Calculated properties

When a neutral Ga vacancy defect in Ga$_{2}$HfZn in P4/mmm, tetragonal (simulation box of 32 atoms) is calculated with DFT-r2SCAN, the electronic density of states near the Fermi level (within about 0.4 eV) is 0.248 states/eV per atom.
We ran SevenNet-0 (machine-learned potential) on a neutral Ru-on-Sc antisite in PtRuScSn in I$\bar{4}$m2, tetragonal (vs. pure elements, 32 atoms/cell) and found that its energy of formation is 3.31 eV.
When a film, in (001) orientation, of N$_{3}$Sc$_{2}$Zr$_{2}$ (≈11-Å-thick layer with the outermost Zr substituted by Hf, indices in the ordered crystal's lattice basis) is calculated with DFT-HSE06, the computed E$_{g}$ is 0.00 eV.
When a sheet of AuF2 in Cmce (4 layers) is calculated with r²SCAN+D3(BJ), the work function Φ is 6.25 eV.
We ran SG4 on AuSb$_{4}$Sn$_{5}$(1 0 0) surface in I4/mmm, tetragonal (4.2 Å thick) (remark: doubtful) and found that its electronic density of states near the Fermi level (within about 0.2 eV) is 0.506 states/eV per atom.
When P at the S position (P_S) (site 4 of 4) in orthorhombic W2VReS8 in Pmm2, #25 (1 in 16) is calculated with rVV10, the substitution energy E$_{sub}$ is 1.66 eV.
We ran DFT-PBEsol on BiLaO$_{3}$(10$\bar{1}$1) surface in R$\bar{3}$, rhombohedral (10.2 Å thick) and found that its surface formation energy is 0.76 J m⁻².
When C$_{4}$MoTa$_{2}$W in P3m1, trigonal is calculated with MACE-MPA-0 (machine-learned potential), the VRH shear modulus G is 134.7 GPa, the aggregate Young's modulus Y (VRH) is 360.2 GPa, the elastic stiffness coefficient c$_{11}$ is 579.8 GPa, the elastic stiffness coefficient c$_{12}$ is 251.9 GPa, the elastic stiffness coefficient c$_{13}$ is 243.3 GPa and the elastic stiffness coefficient c$_{33}$ is 690.2 GPa.
When a (100) film of BaPdSn3 (about 10 Å thick, with Au for the outermost Pd) is calculated with DFT-PBEsol, the work function Φ is 3.72 eV.
When CdHg$_{4}$Te$_{5}$(1 0 0) surface in Imm2, orthorhombic (4.6 Å thick) is calculated with DFT-r2SCAN, the valence band maximum below the vacuum level is 5.28 eV.
We ran DFT-r2SCAN on Fe$_{2}$O$_{7}$P$_{2}$ in C2/m, monoclinic and found that its volume per atom is 10.9 Å3/atom. In experiments on Fe2O7P2 (P21/c), the volume is 10.37 Å³/atom (296 K, diffraction).
When Ca replacing Nb in double perovskite AlNbO$_{6}$Sr$_{2}$ (1 out of 4) is calculated with DFT-r2SCAN, the lattice parameter a is 7.882 angstrom, the average distance from the dopant site to its 6 nearest neighbors is 2.172 angstrom and the atomic volume change ΔΩ/Ω$_{0}$ is 3.633 %.
We ran PET-OMat-S (machine-learned potential) on a neutral Si vacancy defect (next to 2 Si and 8 W) in NiSi$_{6}$W$_{9}$ in C2, monoclinic (vs. pure elements, 32 atoms/cell) and found that its energy of formation is 1.70 eV.
We ran DFT-r2SCAN on a neutral N vacancy defect (site 2 of 2) in InN$_{2}$Sc in Pmc2$_{1}$, orthorhombic (simulation box of 32 atoms) and found that its average outward movement of the atoms coordinating the defect site is -0.076 angstrom and its max. displacement of host atoms is 0.159 angstrom.
When a neutral Mg vacancy defect (site 1 of 3) in Al$_{2}$Mg$_{6}$Sr in P4/mmm, tetragonal (vs. pure elements, 72 atoms/cell) is calculated with WC (remark: doubtful: it includes the strain energy of another functional's geometry), the energy of formation is 1.02 eV.
We ran HSE06+D3(BJ) on SSeW in Pnma, orthorhombic (remark: doubtful) and found that its electron effective mass m* is 0.50 mₑ.